3R-molybdenum disulfide, +3.6% [11-20] uniaxial strain, lateral dimensions fixed / PET-OMat-S+D3(BJ) (machine-learned potential) (remark: without LO-TO splitting) / highest optical phonon frequency at Γ 446 1/cm [lab value: unstrained MoS2 (P63/mmc): highest zone-centre phonon 470 cm⁻¹ (300 K, infrared reflectivity)]
SnGe3 (P3m1), +1.5% shear strain between [1-100] and [11-20] / PET-MAD-S 1.6 (machine-learned potential) (remark: without LO-TO splitting) / highest optical phonon frequency at Γ 273 1/cm
MgTaO3 (Pm-3m, no. 221) / PBEsol (remark: without LO-TO splitting) / highest optical phonon frequency at Γ 654 1/cm
Li4MoRu3P4 (Amm2) / MACE-MPA-0 (machine-learned potential) (remark: without LO-TO splitting) / highest optical phonon frequency at Γ 425 1/cm
NaLiTaNbSe6 (R3, no. 146) / MACE-MPA-0+D3(BJ) (machine-learned potential) (remark: without LO-TO splitting) / highest optical phonon frequency at Γ 276 1/cm
WSeTe, two-dimensional (2D) nanosheet, uniaxial strain εxx = +0.75%, x ∥ shortest lattice vector / Stillinger-Weber (force field) (remark: without LO-TO splitting) / highest optical phonon frequency at Γ 343 1/cm
RuCu2Al (Fm-3m) / PET-OMat-S (machine-learned potential) (remark: without LO-TO splitting) / highest optical phonon frequency at Γ 266 1/cm
SnSi3Ge4 (P-43m), +2% biaxial strain in the (001) plane, other dimensions held / PBE (remark: without LO-TO splitting) / highest optical phonon frequency at Γ 353 1/cm
Ba2CrMnO6 (P-3m1, no. 164) / PET-OMat-S (machine-learned potential) (remark: without LO-TO splitting) / highest optical phonon frequency at Γ 640 1/cm
Ga2AlP3 (P3m1, no. 156), (0001) in-plane biaxial strain of +1% / PBE (remark: without LO-TO splitting) / highest optical phonon frequency at Γ 431 1/cm
ε-iron monosilicide, +1.6% [111] uniaxial strain, lateral dimensions fixed / SevenNet-0 (machine-learned potential) (remark: without LO-TO splitting) / highest optical phonon frequency at Γ 395 1/cm [lab value: unstrained FeSi (cubic B20, P213): highest zone-centre phonon 454 cm⁻¹ (single crystal, 4 K, far-infrared reflectivity)]
zinc blende SiGe, under 2 GPa / Tersoff (force field) (remark: without LO-TO splitting) / highest optical phonon frequency at Γ 460 1/cm [lab value: Si0.5Ge0.5 (diamond-type random alloy, Fd-3m): highest zone-centre phonon 490 cm⁻¹ (film, 300 K, Raman scattering)]
Sc4GaN5 (I4/mmm, no. 139), keeping the Sc4InN5 lattice / PBE (remark: without LO-TO splitting) / highest optical phonon frequency at Γ 616 1/cm
LaScAl2O6 (P4/mmm) / LDA (remark: without LO-TO splitting) / highest optical phonon frequency at Γ 914 1/cm
Cu3TaS4 (P-43m), on the lattice of Cu3TaSe4 / PBE (remark: without LO-TO splitting) / highest optical phonon frequency at Γ 412 1/cm [lab value: Cu3TaS4 (P-43m): highest zone-centre phonon 413 cm⁻¹ (nanostructure, Raman)]
TiZr2O6 (Immm, no. 71) / MACE-MPA-0 (machine-learned potential) (remark: without LO-TO splitting) / highest optical phonon frequency at Γ 632 1/cm
YAu2 (I4/mmm, no. 139), keeping the ScAu2 lattice / PET-OMat-S (machine-learned potential) (remark: without LO-TO splitting) / highest optical phonon frequency at Γ 205 1/cm
Al5PAs4 (I-4), -4.5% biaxial strain in the (001) plane / GFN1-xTB (tight binding) (remark: without LO-TO splitting) / highest optical phonon frequency at Γ 435 1/cm
BaSrAs4O12 (P2/m) / MACE-MPA-0 (machine-learned potential) (remark: without LO-TO splitting) / highest optical phonon frequency at Γ 713 1/cm
TiMo (Cmmm), +3% uniaxial strain along [001], other dimensions held / MACE-MPA-0 (machine-learned potential) (remark: without LO-TO splitting) / highest optical phonon frequency at Γ 202 1/cm
Mn2Co2PdNi3 (Pmm2, no. 25) / PET-OMat-S (machine-learned potential) (remark: without LO-TO splitting) / highest optical phonon frequency at Γ 273 1/cm
RhPtAl2 (P4/mmm, no. 123) / SevenNet-0 (machine-learned potential) (remark: doubtful: it relaxed to a cell whose proportions differ from the given one's by over 8%; without LO-TO splitting) / highest optical phonon frequency at Γ 394 1/cm
CdI2-type hafnium disulfide, -1% strain applied along the [1-100] axis / r2SCAN+D3(BJ)-ATM (remark: without LO-TO splitting) / highest optical phonon frequency at Γ 336 1/cm [lab value: unstrained HfS2 (1T, P-3m1): highest zone-centre phonon 337.4 cm⁻¹ (single crystal, 300 K, Raman scattering)]
K4SbVO6 (P3, no. 143) / MACE-MPA-0 (machine-learned potential) (remark: without LO-TO splitting) / highest optical phonon frequency at Γ 805 1/cm